DFT results

KSb (space group P42) by r²SCAN+rVV10 -> ΔEf -0.48 eV per atom [experiment: KSb (P21/c): formation enthalpy = -83 kJ/mol (298 K, thermochemical tables)]
Cs3S4I9 (space group P2) by HSE06 -> calculated smallest direct band-gap energy Eg,dir 2.67 eV